Calculated properties

Ag4LiI5 (space group R-3m, no. 166) / PBEsol / Voigt–Reuss–Hill shear modulus 13.76 GPa / modulus of elasticity (Hill average) 36.98 GPa / elastic modulus C11 57.14 GPa / elastic modulus C12 29.30 GPa / elastic modulus C13 31.80 GPa
CaYPt2 (space group P4/mmm, no. 123) / PET-OMat-S (machine-learned potential) / Voigt–Reuss–Hill shear modulus 29.58 GPa / modulus of elasticity (Hill average) 78.68 GPa / elastic modulus C11 114.7 GPa / elastic modulus C12 64.27 GPa / elastic modulus C13 57.08 GPa / elastic modulus C33 109.0 GPa
HfTaC2 (space group P4/mmm, no. 123) / PET-OMAD-S (machine-learned potential) / Voigt–Reuss–Hill shear modulus 168.0 GPa / modulus of elasticity (Hill average) 416.8 GPa / elastic modulus C11 476.5 GPa / elastic modulus C12 224.4 GPa / elastic modulus C13 95.38 GPa / elastic modulus C33 624.6 GPa; vs experiment: HfTaC2 (alloy, Fm-3m): Young's modulus 549 GPa (95.7% dense)
Cd3Al2Se6 (space group R3, no. 146) / SevenNet-0 (machine-learned potential) / Voigt–Reuss–Hill shear modulus 13.35 GPa / modulus of elasticity (Hill average) 33.49 GPa / elastic modulus C11 38.87 GPa / elastic modulus C12 12.97 GPa / elastic modulus C13 12.81 GPa / elastic modulus C33 51.12 GPa